Ca1 S2 Sc1 (R$\bar{3}$m, #166), magnesium at the calcium position, on 1 of 7 sublattice sites / PBEsol / density of electronic states g(E) within roughly 0.4 eV on either side of the Fermi level: 0.401 states/eV per atom
Bi3 In4 (R$\bar{3}$, #148), neutral missing indium atom (site 2 of 3), 28-site supercell, μ_In at the In-rich limit / HSE06 (remark: doubtful: it includes the strain energy of another functional's geometry) / energy of formation: 0.1 eV
Ba2Cd (I4/mmm) / PBEsol / mean atomic volume: 44 Å^3/atom; vs observed: volume = 46.23 Å³/atom (diffraction)
N4 Ru1 Ti1 Zr2 (P2$_{1}$/m, #11), (010) slab, film thickness 6.4 Å / r2SCAN / density of electronic states g(E) within roughly 0.2 eV on either side of the Fermi level: 0.286 states/eV per atom
Re1 S3 Se1 Sn1 (C2/m, #12) / BEEF-vdW / density of electronic states g(E) within roughly 0.4 eV on either side of the Fermi level: 0.289 states/eV per atom
Ag1 Pd3 Ti2 (P4/mmm, #123) / PBEsol / mean atomic volume: 15 Å^3/atom
Pb3 Se2 Sn2 Te3 (C2/m, #12), (100) slab, film thickness 12.7 Å / LDA (remark: doubtful: it includes the strain energy of another functional's geometry) / surface energy γ: 0.5 J m⁻²
YSeO3F (P21/c), H substituting for O (3-fold site), 1 in 12 / HSE06 / substitutional energy: 4.4 eV
Bi1 Cu3 S4 (Pmn2$_{1}$, #31), (010) slab, film thickness 13.0 Å / BEEF-vdW (remark: doubtful: it includes the strain energy of another functional's geometry) / surface energy γ: 0.3 J m⁻²
Ge1 N1 Zr3 (Cmcm, #63), hafnium at the zirconium position (14-fold site), on 1 of 18 sublattice sites / PBEsol / density of electronic states g(E) within roughly 0.4 eV on either side of the Fermi level: 0.468 states/eV per atom
Au3 Pd5 (Cmmm, #65) / HSE06 / density of electronic states g(E) within roughly 0.4 eV on either side of the Fermi level: 0.668 states/eV per atom / isotropic shear modulus μ (Hill approximation): 41.39 GPa / aggregate Young's modulus Y (VRH): 114.5 GPa / Voigt-Reuss-Hill Poisson ratio ν$_{VRH}$: 0.383 / longitudinal sound speed in the polycrystalline material: 3.860 km/s / polycrystalline transverse sound velocity: 1.679 km/s
Fe2AgS3 (Cmce), Bi substituting for S (4-fold site), 1 in 12 / r2SCAN / lattice parameter along the a axis: 11.78 Å / cell length b: 6.691 Å / lattice parameter c: 12.87 Å / average distance from the impurity site to the 2 nearest atoms: 2.681 Å / relative change in volume per atom: 16.64 %